Crystal	Space group	System	Theory	Remark	Result	expt.
ScMn6Ge6	P6/mmm	-	r2SCAN	-	net magnetization 0.0 μB/atom	-
MgVO3	P-1	-	HSE06	-	calculated band-gap energy 3.0 eV	-
NiPt2	P-3m1	-	r2SCAN	-	maximum atomic magnetic moment μ_max 1.17 Bohr magnetons; magnetization 0.00 T; abs((N_↑ − N_↓)/(N_↑ + N_↓)) at EF 0.00 %; ferromagnetic stabilization energy relative to the lowest competing magnetic order -43 meV per magnetic atom	-
ZrTi4MoO13	C2/m	-	r2SCAN+rVV10	-	average volume per atom 12 Å^3/atom	-
Cs2Cu2TiGeO6	Cm	-	r2SCAN+rVV10	-	net magnetization 0.0 μB/atom	-
Ta2Se	C2/m	He interstitial	r2SCAN	-	binding energy of an extra helium atom to the host lattice 0.00 eV; relaxation volume Ω_rel of an interstitial helium atom 0.1 Å³; difference in total cell magnetic moment (with minus without one interstitial He atom) 0.00 Bohr magnetons	-
TbLu3Fe4Si8 (100) surface	Pm	nonmagnetic calculation	r2SCAN	-	surface energy γ 1.7 J m-2	-
Ti2Fe3Sb2	R3m	-	r2SCAN	-	incompressibility 86 GPa	-
CsWS3	C2/m	-	HSE06	-	calculated Eg^dir 2.29 eV	-
ReIrSi2 (10-2) surface	P21	-	r2SCAN	-	work function 5.0 eV	-
InTa3Si6N12	P-62m	-	r2SCAN+rVV10	-	E_f -1.2 eV per atom	-
Ni2RhGe3	Cmmm	-	r2SCAN	-	average volume per atom 15 Å^3/atom	-
Rb2CdO2 (101) surface	Pbcn	-	r2SCAN+rVV10	perhaps lowered by a distortion	surface energy γ 0.6 J m-2	-
ZnB12C2	Imma	-	r2SCAN	-	calculated band-gap energy 1.2 eV	-
Mn5Ge2Si	Cmcm	-	r2SCAN	-	maximum atomic magnetic moment μ_max 3.38 Bohr magnetons; magnetization 1.59 T; abs((N_↑ − N_↓)/(N_↑ + N_↓)) at EF 20 %; ferromagnetic stabilization energy relative to the lowest competing magnetic order 22 meV per magnetic atom	-
ZrWTeO8	P2	-	r2SCAN	-	E_f -2.2 eV per atom	-
ZrIrSi	Pnma	-	PBEsol	-	incompressibility 218 GPa	-
La7Al4B36	I4/mmm	-	r2SCAN	-	G 115 GPa; modulus of elasticity 277 GPa	-
Pd3Au3Zn2Al4 (01-13) surface	P-3m1	-	r2SCAN	-	surface energy γ 1.1 J m-2	-
LiAsTeO6	P-31c	-	r2SCAN	-	r2SCAN electronic dielectric constant 3.41	-
La2GaO2Cl	Cmcm	-	r2SCAN+rVV10	-	E_f -2.9 eV per atom	-
Ru(N2)2(CN)2	Fmm2	(100) surface	r2SCAN	-	surface energy γ 0.0 J m-2	-
LaAg3O6	P21/m	-	r2SCAN	-	E_f -1.0 eV per atom	-
SrLaRu2O6 (010) surface	Pmn21	-	r2SCAN	-	work function 4.3 eV	-
Au2Ti7N6	P-3m1	-	PBEsol	-	G 117 GPa; modulus of elasticity 303 GPa	-
Ta8W7As4	I4/mmm	-	r2SCAN	-	calculated band-gap energy 0.0 eV	-
La2Ru	Pnma	-	r2SCAN	-	incompressibility 47 GPa	-
Mn5Ge3	P63/mcm	-	r2SCAN	-	ρλ 21.9 10⁻¹⁶ Ω m²; product of bulk resistivity and mean free path along the most favourable axis 16.9 10⁻¹⁶ Ω m²; resistivity times electron mean free path along the axis where the product is largest 25.7 10⁻¹⁶ Ω m²; current spin polarization (I_maj − I_min)/(I_maj + I_min) 46 %	-
chalcopyrite magnesium silicon phosphide	-	start: r²SCAN	G0W0@r2SCAN	-	G0W0-corrected r2SCAN minimum direct band gap 2.28 eV; Eg,dir − Eg (G0W0 on r2SCAN) 0.00 eV	band gap = 2.34 eV (chalcopyrite, UV-vis-NIR transmittance)
HfV2O7	Pa-3	-	r2SCAN	-	calculated density 3.73 g/cm³; energy relative to competing phases -43 meV per atom; cohesive energy per atom 6.48 eV per atom	-
Ba7LaIn4Ta4O24	P-42m	neutral O vacancy	r2SCAN	-	change in net spin moment caused by a single vacancy 2 Bohr magnetons	-
PbTa2S4	Pmc21	-	r2SCAN	-	incompressibility 80 GPa	-